Computed values

Crystal & Space group & System & Method & Remark & Result & experiment \\
\hline
orthorhombic MgTa$_{2}$O$_{6}$ (magnesium ditantalate) & #60 & - & hybrid DFT (HSE06) & - & theoretical minimum direct band gap 4.88 eV; theoretical band gap including spin-orbit coupling 4.72 eV; density 7.93 g/cm^3; decomposition energy (negative if stable) -35 meV per atom & MgTa2O6 (P42/mnm): band gap = 4.28 eV (absorption edge in optical transmission) \\
trigonal GeSb$_{4}$Se$_{4}$ & #164 & - & r2SCAN+D4 & - & solar absorptance of a flat surface 44 %; localised surface plasmon Q factor (−ε$_{1}$/ε$_{2}$) for 633 nm light 0.00; reflectance (633 nm) 59 %; variation of reflectance R with polarisation at 633 nm 4 points & - \\
monoclinic Dy$_{2}$GeO$_{5}$ & #15 & - & r2SCAN+rVV10 & - & E$_{f}$ -3.26 eV per atom & - \\
tetragonal AgPt$_{5}$ & #123 & - & DFT (r2SCAN) & the magnetic order is undecided & net magnetic moment μ 0.12 μB per atom & - \\
tetragonal ZnRh$_{5}$Sc$_{2}$B$_{2}$ & #127 & - & DFT (r2SCAN) & - & E$_{f}$ -0.89 eV per atom & - \\
orthorhombic MoGe$_{2}$ (molybdenum digermanide) & #62 & (101) slab & DFT (r2SCAN) & - & surface energy 1.83 J/m² & - \\
monoclinic Cr$_{2}$ScTlO$_{8}$ & #12 & - & r2SCAN+U & - & E$_{f}$ -2.11 eV per atom & - \\
CsCl-type AgLa & - & - & DFT (r2SCAN) & - & average volume per atom 27.8 Å^3/atom & volume = 26.58 Å³/atom (diffraction) \\
rhombohedral CaAl$_{2}$S$_{4}$ (calcium thioaluminate) & #166 & - & hybrid DFT (HSE06) & - & theoretical band-gap energy 2.69 eV & CaAl2S4 (Fddd): band gap = 4.83 eV (single crystal, 13 K, optical absorption) \\
Ba3MgTa2O9 & P-3m1 & - & DFT (r2SCAN) & - & bulk modulus 146 GPa & - \\
tetragonal Al$_{4}$Mo$_{2}$Zr (001) & #139 & - & DFT (r2SCAN) & - & surface energy 2.16 J/m² & - \\
monoclinic Sc$_{3}$CO$_{2}$ & #15 & - & DFT (r2SCAN) & - & E$_{f}$ -2.56 eV per atom & - \\
δ′-SrSiO3 & P21/c & - & hybrid DFT (HSE06) & - & theoretical minimum direct band gap 6.53 eV; theoretical band gap including spin-orbit coupling 6.51 eV & - \\
Hf2Se3S3 & Pm & - & r2SCAN+D4 & - & bulk modulus 35 GPa & - \\
triclinic V$_{2}$Ag$_{2}$O$_{7}$ & #2 & - & r2SCANh & - & theoretical band-gap energy 1.44 eV & - \\
orthorhombic Ga$_{3}$Fe$_{13}$ & #38 & - & DFT (r2SCAN) & - & bulk modulus 152 GPa & - \\